Computed values

the ordered Ga$_{0.5}$Al$_{0.5}$As(110) surface (space group No. 31) (3.6 Å film) was studied in LDA (remark: doubtful: it includes the strain energy of another functional's geometry), where its surface energy σ equals 1.08 J m⁻².
ordered W0.5Mo0.5Se0.25S0.25Te1.5 (space group No. 6) was studied in GLLB-SC, where its hole conductivity effective mass (directional harmonic mean) equals 2.904 m₀.
InAl2GaAs2Sb2 (space group Pm) was studied in PBEsol, where its average distance from Ga to its 4 nearest neighbors equals 2.596 Å and its average distance from Al to its 4 nearest neighbors equals 2.559 Å.
Within MACE-MPA-0 (machine-learned potential), the TiTaAl$_4$(010) surface (space group No. 38) (5.9 Å film) is found to have a surface energy σ of 1.82 J m⁻².
Within PBE, the rock-salt ZrN(001) surface (11.5 Å film) is found to have a DOS within ~0.2 eV of E$_F$ of 0.351 states/eV per atom.
Within r²SCAN, an Au-for-Hg substitution ($\mathrm{Au_{Hg}}$) in ordered Hg$_{0.5}$Zn$_{0.5}$S (space group No. 186) (1 in 8) (remark: doubtful: the moment doesn't fit the electron count, so bands are partly filled on this k-mesh) is found to have a total magnetization of the cell of 0.778 μ_B and a max. atomic spin moment m$_s$ of 0.176 μ_B.
Within PW91, the PtZnGa$_2$Al$_2$(010) surface (space group No. 160) (4.2 Å film) is found to have a DOS within ~0.2 eV of E$_F$ of 0.441 states/eV per atom.
Within PET-OMat-S (machine-learned potential), a nanosheet of SnPt$_3$S$_2$Se$_6$ is found to have a mixing enthalpy ΔH$_{mix}$ with respect to Pt$_2$SSe$_3$ and Sn$_2$SSe$_3$ in the same 2D structure of -5.696 meV/atom.
Within PBE, the α-quartz GeO$_2$(0001) surface (space group No. 154) (7.6 Å film) (remark: doubtful: it includes the strain energy of another functional's geometry) is found to have a surface energy σ of 0.85 J m⁻².
Within r²SCAN, the (001) surface of CoAl6 (space group C2/m) (6.3 Å film) is found to have a DOS within ~0.2 eV of E$_F$ of 0.502 states/eV per atom.
A Ba-for-Ac substitution ($\mathrm{Ba_{Ac}}$) (8-fold site) in LiAc$_4$HgGe$_2$ (space group No. 166) (25% Ba) was studied in r²SCAN, where its cell parameter a equals 5.620 Å, its lattice parameter c equals 27.71 Å, its mean distance between the dopant and its 8 nearest neighbours equals 3.454 Å and its relative change in volume per atom equals 1.802 %.
Within PBE, the CaFe$_2$PAs(100) surface (space group No. 107) (5.8 Å film) (remark: doubtful) is found to have an average nearest-neighbor distance ⟨d$_{NN}$⟩ of 2.356 Å, a slab thickness between the outermost nuclei of 4.167 Å and a shortest interatomic distance d$_{min}$ of 2.109 Å.
the K$_2$CuAs(010) surface (space group No. 63) (11.4 Å film) was studied in PET-OMAD-S+D3(BJ) (machine-learned potential), where its surface energy σ equals 0.95 J m⁻².
Within PBE, the MnPtTe$_2$(10-10) surface (space group No. 164) (7.4 Å film) is found to have a net spin moment of 1.21 μB/atom.
Within r2SCAN+D3(BJ), a sheet of delta-GaSe (space group P63mc) (2 layers) is found to have a hole conductivity effective mass (directional harmonic mean) of 2.898 m₀.
The (10-10) surface of wurtzite CdTe (space group P63mc) (4.0 Å film) was studied in HSE06, where its calculated band gap E$_g$ equals 2.48 eV. Measurements on CdTe (P63mc) find a band gap of 1.47 eV (film, UV-Vis absorption).
Within PBEsol, Cd$_2$ZnS$_3$ (space group No. 5) is found to have a formation energy per atom of -0.70 eV atom⁻¹.
ZrMoN2 (space group P-6m2) was studied in PBEsol, where its average volume per atom equals 10.9 Å^3/atom.
Within HSE06@PBE, cubic K$_2$SiF$_6$ (space group No. 225) is found to have a calculated minimum direct band gap of 9.900 eV. As measured, K2SiF6 (Fm-3m) has an optical gap of 9.6 eV (powder, 7.3 K, exciton peak in synchrotron VUV luminescence excitation spectrum).
Within PBEsol, neutral Al on the In site ($\mathrm{Al_{In}}$) in Ga$_2$AlInO$_6$ (space group No. 146) (40-atom cell) is found to have an average outward displacement of the defect's nearest neighbors of -0.170 Å and a maximum host-atom displacement of 0.241 Å.
Within PBEsol, the Be$_2$YTaSi$_2$(11-20) surface (space group No. 164) (5.6 Å film) is found to have an average nearest-neighbor distance ⟨d$_{NN}$⟩ of 2.390 Å, a slab thickness between the outermost nuclei of 4.040 Å and a shortest interatomic distance d$_{min}$ of 2.232 Å.
AgCu$_2$ (space group No. 164) was studied in r²SCAN, where its average volume per atom equals 13.6 Å^3/atom.
Within PBEsol, the rhombohedral LaAlO$_3$(11-20) surface (space group No. 167) (10.7 Å film) is found to have an IP of 6.29 eV.
Within BLYP, the Ga$_3$PAsSb(11-20) surface (space group No. 156) (4.1 Å film) is found to have a calculated minimum direct band gap of 1.770 eV.
GaAl$_2$PSbAs (space group No. 1) was studied in PBEsol+D3 (remark: doubtful: it includes the strain energy of another functional's geometry), where its mixing energy relative to GaAl$_2$PAs$_2$ and GaAl$_2$PSb$_2$ in the Cm structure equals 8.265 meV/atom.
The (11-20) surface of Pb3C2Ge (space group P3m1) (6.0 Å film) was studied in PBE, where its DOS within ~0.2 eV of E$_F$ equals 0.257 states/eV per atom.
Within LDA, Pt3Se4Te2 (space group P3m1) is found to have a formation energy per atom of -0.31 eV atom⁻¹.
Within HSEsol, the InAl$_2$NP$_2$(11-20) surface (space group No. 156) (7.5 Å film) is found to have a calculated band gap E$_g$ of 1.86 eV.
Within PBEsol, Ti substituting for Al in Hf2ZrAl (space group Pmm2) (25% Ti) is found to have a cell parameter a of 3.114 Å, a cell length b of 4.925 Å, a lattice parameter c of 5.317 Å, a mean distance between the dopant and its 12 nearest neighbours of 3.068 Å and a relative change in volume per atom of 0.491 %.
ScZnAlO4 (space group R3m) was studied in SevenNet-0 (machine-learned potential), where its Voigt–Reuss–Hill shear modulus equals 63.33 GPa, its Young's modulus (Voigt–Reuss–Hill average) equals 168.6 GPa, its C$_{11}$ equals 250.6 GPa, its C$_{12}$ equals 126.2 GPa, its C$_{13}$ equals 117.6 GPa and its C$_{33}$ equals 272.9 GPa.
the rock-salt PbTe(001) surface (space group No. 225) (19.7 Å film) was studied in LDA, where its EA equals 4.01 eV. When PbTe (cubic, Fm-3m) is measured, the electron affinity is 4.6 eV (298 K).
the FeB-type TiSi(100) surface (space group No. 62) (6.5 Å film) was studied in LDA, where its E$_{vac}$ − E$_F$ equals 3.27 eV.